DFT results

rhombohedral ReKBr6 [R-3], under biaxial strain of -3% in the (0001) plane
functional: PBEsol+SOC
magnetic moment: 0.23 μB/atom

orthorhombic Al3Ru4Nb [Cmmm]
functional: PBEsol+DMFT
largest lasting moment of a d shell in the paramagnet: 0.040 μB
largest instantaneous moment of a d shell: 1.665 μB
mass enhancement of the quasiparticles: 1.128

rhombohedral GeSi12C [R3m]
functional: SCAN+rVV10
density of states within about 0.4 eV of the Fermi level: 0.041 states/eV per atom

Al4SnSiTe2 [I-4]
functional: PET-OMat-S (machine-learned potential)
lowest optical phonon at the zone centre (negative if imaginary): 62.59 cm⁻¹

Ca2GeS3 [C2/c]
functional: LDA
electron effective mass: 0.54 m_e

hexagonal Mn2LuK3O7 [P63/mmc]
functional: PBE+U
calculated gap between filled and empty bands at the mesh's k-points, which can be wider than the band gap (0 if under 0.1 eV): 0.00 eV

YNiCuZn [R3m], +2% uniaxial strain along [11-20]
functional: r²SCAN
density of states within about 0.2 eV of the Fermi level: 0.541 states/eV per atom
mean Fermi velocity: 5.389 10⁵ m/s
energy relative to the unstrained cell: 2.401 meV/atom
uniaxial stress, positive in tension: 2.354 GPa

trigonal NbZrC [P-3m1], P = 10 GPa
functional: r2SCAN+rVV10
calculated band gap: 0.00 eV

rhombohedral TiMoCSi [R3m], P = 1.5 GPa
functional: r²SCAN
volume: 12.9 Å³/atom

C10H8N3O6V [C2]
functional: PET-MAD-S 1.6+D3(BJ) (machine-learned potential)
volume: 9.8 Å³/atom
measured: volume 10.31 Å³/atom (293 K, diffraction)

CuSi [Immm]
functional: r²SCAN
formation energy: 0.08 eV/atom

tetragonal PtNb2 [P4/nmm]
functional: PBEsol
density of states within about 0.2 eV of the Fermi level: 0.823 states/eV per atom
shear modulus (Hill average): 63.83 GPa
Young's modulus (Hill average): 174.3 GPa
elastic constant C11: 283.1 GPa
elastic constant C12: 194.7 GPa
elastic constant C13: 160.3 GPa

tetragonal Ga8RuU2 [P4/mmm], ε_[001] = +0.8%, uniaxial
functional: r²SCAN
remark: not the ground state; doubtful
volume: 18.7 Å³/atom
measured: unstrained Ga8RuU2 (P4/mmm): volume 18.53 Å³/atom (diffraction)

Ba3Cr2O8 [R-3m], +2.25% biaxial strain in the (10-10) plane, other dimensions held
functional: MS-PBEl
remark: doubtful: the cells may differ in a second way, such as a distortion that only some of them made, so their differences needn't come from the stated change
largest spin moment on one atom: 0.899 μB

Ta4MoTe10 [R3m]
functional: PET-OMAD-S (machine-learned potential)
remark: doubtful: it includes the strain energy of another functional's geometry
formation energy: -0.33 eV/atom

C15 Fe2La [Fd-3m]
functional: PBEsol
magnetic moment: 1.12 μB/atom

tetragonal ZnCrTi2 [P4/mmm]
functional: HSE06
volume: 14.7 Å³/atom

orthorhombic Pd2Co [Immm], under biaxial strain of +2.25% in the (001) plane
functional: r²SCAN
calculated band gap: 0.00 eV

trigonal Zn2In2O5 [P-3m1]
functional: GW (G₀W₀@PBE)
calculated band gap: 1.92 eV
measured: Zn2In2O5 (phase not stated): band gap 2.9 eV (3.6e+20 carriers per cm³)

cubic NiCr [Pm-3m]
functional: PBEsol
density: 7.940 g/cm³
mean distance to the nearest neighbour: 2.468 Å
lattice constant a: 2.850 Å
mean distance from the Ni site to its 8 nearest neighbours: 2.468 Å

orthorhombic Al6NbTi [Cmme], P = 8 GPa
functional: PBEsol
volume: 14.7 Å³/atom

trigonal VHf2S2Se4 [P-3m1], ε_[0001] = +1.6%, uniaxial
functional: HSE06+D3(BJ)
magnetic moment: 0.11 μB/atom

cubic GaAu2Mn [Fm-3m], keeping the MnRh2Ga lattice
functional: r²SCAN
magnetic moment: 0.97 μB/atom

trigonal Co2Ag2In3Sb3 [P3m1], ε_[1-100] = -3.6%, uniaxial
functional: rVV10
density of states within about 0.2 eV of the Fermi level: 0.550 states/eV per atom

rhombohedral PdNiCa2O6 [R3]
functional: PBEsol
volume: 11.7 Å³/atom

hexagonal TiC [P-6m2]
functional: GFN1-xTB (tight binding)
remark: doubtful: the cell is unstable against strain in DFT
bulk modulus: 213 GPa
measured: TiC (Fm-3m): bulk modulus 240.1 GPa

tetragonal AuPdTaMg [P4mm]
functional: SCAN+rVV10
volume: 16.0 Å³/atom

cubic ZnRu2Mn [Fm-3m]
functional: r2SCAN+SOC
remark: not the ground state; doubtful
density of states within about 0.2 eV of the Fermi level: 0.807 states/eV per atom
largest spin moment on one atom: 3.300 μB
largest orbital moment on one atom, in size: 0.050 μB

orthorhombic AlGa6AsSb6 [Imm2]
functional: optB86b-vdW
remark: doubtful: it includes the strain energy of another functional's geometry
formation energy: -0.15 eV/atom

tetragonal Be4CsSb3 [P4/mmm]
functional: PBEsol
elastic constant C33: 53.09 GPa
elastic constant C44: 23.35 GPa
Poisson's ratio (Hill average): 0.273
longitudinal speed of sound in a polycrystal: 3.603 km/s
transverse speed of sound in a polycrystal: 2.012 km/s
elastic Debye temperature: 235.7 K

HgCN2 [P21/c], at 2 GPa
functional: rev-vdW-DF2
electron effective mass: 1.12 m_e

chalcopyrite-type SnZnSb2, ε_[110] = +2.4%, uniaxial
functional: r2SCAN-L
remark: doubtful: the gap is so narrow that the bands may be crossed or inverted
calculated band gap: 0.04 eV
measured: unstrained SnZnSb2 (chalcopyrite, I-42d): band gap 0.4 eV